{"formula": "fcc Ni (1 1 1)", "case": "4.0 Å thin film", "xc": "DFT (PBE)", "remark": "doubtful: it includes the strain energy of another functional's geometry", "specific surface energy [J/m²]": 1.92, "lab value": "Ni (Fm-3m): mean surface energy 2.385 J/m² (high temperature, printed temperature unit doubtful)"}
{"formula": "ThCr2Si2-type BaPd2As2", "case": "neutral arsenic vacancy (V_As), 25-site supercell", "xc": "DFT (PBE)", "average nearest-neighbor outward relaxation at the defect site [Å]": 0.490, "largest host-atom relaxation distance [Å]": 0.606}
{"formula": "Na2TaO3", "sg": "C2/m", "case": "substitutional calcium impurity at the sodium site (Ca_Na) (site 2 of 3), 1/12 substitution", "xc": "DFT (PBEsol)", "remark": "doubtful: the moment doesn't fit the electron count, so bands are partly filled on this k-mesh", "total magnetic moment per cell [μB]": 0.801, "maximum local spin moment [μB]": 0.052}
{"formula": "FeCoPtNi", "sg": "Pmmm", "case": "substitutional silver impurity at the cobalt site (Ag_Co), 1/8 substitution", "xc": "DFT (PBE)", "remark": "doubtful: it includes the strain energy of another functional's geometry", "energy of substitution [eV]": 0.91}
{"formula": "PtPdGeSi", "sg": "Pmn21", "xc": "DFT (PBE)", "near-Fermi-level density of states (DOS, window half-width ≈ 0.2 eV) [states/eV per atom]": 0.272}
{"formula": "Mn2AuAl (1 1 0)", "sg": "Pmmm", "case": "9.0 Å thin film", "xc": "DFT (PBE)", "near-Fermi-level density of states (DOS, window half-width ≈ 0.2 eV) [states/eV per atom]": 0.840, "spin polarization around the Fermi energy [%]": -53.36, "maximum local spin moment [μB]": 3.413}
{"formula": "CsKPdF6", "sg": "F-43m", "xc": "mBJ", "calculated E_g [eV]": 3.99}
{"formula": "Zr3WCoRuSi3", "sg": "Pm", "xc": "DFT (PBEsol)", "E_form [eV per atom]": -0.81}
{"formula": "GeS2", "sg": "P3221", "xc": "DFT (PBEsol)", "average volume per atom [Å³/atom]": 22.5, "lab value": "GeS2 (I-42d): volume 22.88 Å³/atom (diffraction)"}
{"formula": "MoC (10-10)", "sg": "P63/mmc", "case": "10.0 Å thin film", "xc": "PW91", "electron work function [eV]": 4.49, "lab value": "MoC (phase not stated): work function 3.8 eV"}
{"formula": "ReCoSi2", "sg": "P21", "xc": "MACE-MPA-0 (machine-learned potential)", "remark": "without LO-TO splitting", "top zone-centre optical mode [cm^-1]": 420}
{"formula": "MnFe2Co (0 1 0)", "sg": "Cmmm", "case": "3.9 Å thin film", "xc": "PET-OMat-S (machine-learned potential)", "specific surface energy [J/m²]": 2.36}
{"formula": "wurtzite GaP (11-20)", "case": "7.7 Å thin film", "xc": "DFT (PBE)", "electron affinity χ [eV]": 3.69, "lab value": "GaP (F-43m): electron affinity 3.8 eV"}
{"formula": "BaSr2Ti3O9", "sg": "P4/mmm", "case": "neutral O interstitial, 30-atom cell, from the pure elements", "xc": "r2SCAN meta-GGA", "remark": "doubtful: the cell's symmetry or starting geometry may have kept it from a lower structure", "defect formation enthalpy ΔH_f [eV]": 4.53}
{"formula": "Sc2TaNbO8", "sg": "P2", "xc": "DFT (PBE)", "Voigt–Reuss–Hill shear modulus [GPa]": 68.28, "E_Hill [GPa]": 180.9, "max. Γ phonon freq. (computed cell) [cm^-1]": 795.7, "E_mix (ref. ScTaO4 and ScNbO4, both P2/c) [meV/atom]": 0.004, "Poisson's ratio (Hill)": 0.325, "longitudinal wave velocity of the polycrystalline aggregate [km s⁻¹]": 6.792}
{"formula": "Ga2SeS", "sg": "P3m1", "case": "freestanding sheet, 1 monolayer", "xc": "MACE-MPA-0+D3(BJ) (machine-learned potential)", "energy of cleavage [J/m²]": 0.33}